hexagonal tungsten disilicide (space group P6222) (-1.5% equibiaxial strain in (0001)) was studied in PBE, where its volume equals 13.3 Å³/atom. Measurements on unstrained WSi2 (I4/mmm) find a volume of 13.48 Å³/atom (diffraction).
In3AlP3As (space group P3m1) (+0.75% uniaxial strain along [0001]) was studied in r2SCAN, where its volume equals 25.1 Å³/atom.
orthorhombic VWN2 (space group Imm2) (-2% equibiaxial strain in (010)) was studied in PET-OMAD-S (machine-learned potential), where its volume equals 9.0 Å³/atom.
Within PBEsol, cubic ordered Al0.75Ga0.25N (space group Pm-3m) (pressurized to 12 GPa) is found to have a volume of 8.2 Å³/atom.
Within PBE+D3(BJ), hexagonal ordered W0.5Mo0.5SSe (space group P-6m2) (uniaxial [1-100] strain of -1%) is found to have a volume of 18.4 Å³/atom.
Within PBE, α-Zr (space group P63/mmc) (remark: doubtful) is found to have a volume of 23.4 Å³/atom. In experiments on it, the volume is 23.28 Å³/atom (diffraction).
Pt4S3Se3Te2 (space group Pm) was studied in vdW-DF-C09, where its volume equals 20.5 Å³/atom.
Within EAM (force field), monoclinic Mg2Ni (space group C2/m) (pressurized to 20 GPa) is found to have a volume of 17.8 Å³/atom. When Mg2Ni (P6222) at ambient pressure is measured, the volume is 17.17 Å³/atom (diffraction).